First-principles data

According to DFT-PBEsol, tetragonal TiFe₂In (P4/mmm, tetragonal) has a formation energy of -0.10 eV per atom.
According to DFT-PBEsol, monoclinic MnFeCo₃Ni₂Pd (C2/m, monoclinic) has a formation energy of 0.04 eV per atom.
At the DFT-HSE06 level, monoclinic AgCu₂Sn₄ (C2/m, monoclinic) shows a formation energy of 0.06 eV per atom.
At the SCAN+rVV10 level, hexagonal PdIn (P6/mmm, hexagonal) shows a formation energy of -0.54 eV per atom. In the lab, PdIn (Pm-3m) shows a formation enthalpy of -122.8 kJ/mol (powder, 320 K, liquid-tin solution calorimetry).
According to DFT-r2SCAN, trigonal Zr₂TiS₂Se₄ (P3m1, trigonal) (remark: doubtful: it includes the strain energy of another functional's geometry) has a formation energy of -1.55 eV per atom.
According to PET-MAD-S 1.6 (machine-learned potential), trigonal Zr₄Nb₅ (P-3m1, trigonal) (remark: doubtful: it relaxed to a cell whose proportions differ from the given one's by over 8%) has a formation energy of 0.13 eV per atom.
At the optB88-vdW level, SrZn4Ge3 (P4/mmm) shows a formation energy of -0.19 eV per atom.
At the DFT-r2SCAN level, hexagonal Zr₃TaSb₂As₂ (P-6m2, hexagonal) shows a formation energy of -0.87 eV per atom.
According to r2SCAN+D3(BJ), K2Se5 (C2/m) has a formation energy of -0.71 eV per atom.
At the SOGGA level, rhombohedral La₄Tl₃ (R-3, rhombohedral) (remark: doubtful: it includes the strain energy of another functional's geometry) shows a formation energy of -0.40 eV per atom.
At the DFT-r2SCAN level, tetragonal Pt₃Ni₅ (I-4m2, tetragonal) shows a formation energy of -0.10 eV per atom.
According to WC, orthorhombic ZnSiO₃ (zinc metasilicate) (Amm2, orthorhombic) has a formation energy of -2.17 eV per atom. Experimentally, ZnSiO3 (phase not stated) has a formation enthalpy of -1260 kJ/mol (298 K).